With DFT (r2SCAN), we obtain for SrVFeP2 (I-4m2) (remark: doubtful) a volume per atom of 18.5 Å³/atom.
Calculations on Mo2TaHfO8 (C2/m) with DFT (r2SCAN) yield a volume per atom of 11.9 Å³/atom.
Calculations on Y5Se7 (C2/m) with MACE-MPA-0 (machine-learned potential) yield a volume per atom of 26.3 Å³/atom.
With DFT-PBEsol, we obtain for CsIF6 (cesium hexafluoroiodate(V)) (R-3m) a volume per atom of 20.6 Å³/atom.
Calculations on Pt2WSe3Te3 (Cm) (under an applied pressure of 4 GPa) with r2SCAN+rVV10 yield a volume per atom of 22.1 Å³/atom.
With SevenNet-0 (machine-learned potential), we obtain for Al6AuCuLa6Si4 (P-62m) ((0001) in-plane biaxial strain of +3%) a volume per atom of 22.9 Å³/atom.
Calculations on Zr3RuZn2 (I4/mmm) (I4/mmm order with 67% unlike pairs) with DFT-PBEsol yield a volume per atom of 17.6 Å³/atom.
With r2SCAN+SOC, we obtain for TaHf4C5 (I4/m) a volume per atom of 12.1 Å³/atom.
With DFT (r2SCAN), we obtain for V3TiSi2C6 (P3m1) a volume per atom of 11.3 Å³/atom.
With AM05, we obtain for Al4CuAg3 (Pmmm) a volume per atom of 15.4 Å³/atom.
Calculations on Cu3AsCl3 (Pm) with GAM yield a volume per atom of 23.7 Å³/atom.
Calculations on Al2Ag2SeS3 (C2) with PBEsol+D3 yield a volume per atom of 21.1 Å³/atom.
With DFT (r2SCAN), we obtain for Al3As2Se (P-3m1) a volume per atom of 18.7 Å³/atom.
Calculations on NiFe6Mn (Pmm2) with MEAM (force field) yield a volume per atom of 11.8 Å³/atom.
When C2H2BClF3N (P-1) at ambient pressure is measured, the volume is 12.98 Å³/atom (173 K, diffraction). Calculations on C2H2BClF3N (P-1) (under an applied pressure of 1 GPa) with r2SCAN+D3(BJ)-ATM yield a volume per atom of 11.5 Å³/atom.
Calculations on TaVSiC3 (P3m1) with SCAN yield a volume per atom of 11.9 Å³/atom.